| crystal | symmetry | system | experimental value | functional | remark | result |
|---|---|---|---|---|---|---|
| HfMo₃N₆Nb₂ | P-6m2, No. 187 | ordered P-6m2 structure with 17% unlike-atom pairs | - | DFT-PBEsol | - | DOS near EF (about ±0.4 eV) 0.469 states/eV per atom; ΔE relative to the P3m1 configuration -0.030 meV/atom |
| TiO2 | P42/nmc | - | TiO2 (P42/mnm): volume 10.41 Å³/atom (diffraction) | DFT-PBE | - | cell volume per atom 10.2 Å³/atom |
| CuInO₆Sn₂ | Amm2, No. 38 | - | - | TPSS | - | net magnetization 0.01 μB per atom |
| AgAl₂Cu | Pmm2, No. 25 | - | - | MACE-MPA-0 (machine-learned potential) | without LO-TO splitting | highest Γ-point phonon frequency 309 1/cm |
| half-Heusler RuSbV | - | - | - | DFT-PBEsol | - | calculated bandgap energy 0.17 eV |
| ThCr2Si2-type Co₂LaP₂ | I4/mmm, No. 139 | - | - | DFT (LDA) | doubtful | cell volume per atom 15.1 Å³/atom |
| Rh3Co7 | P3m1 | -2% biaxial strain in the (0001) plane | - | DFT-PBEsol | doubtful | strain energy per atom 17.11 meV/atom |
| rock-salt lithium chloride | - | - | volume 17.00 Å³/atom (diffraction) | DFT-r2SCAN | - | cell volume per atom 16.7 Å³/atom |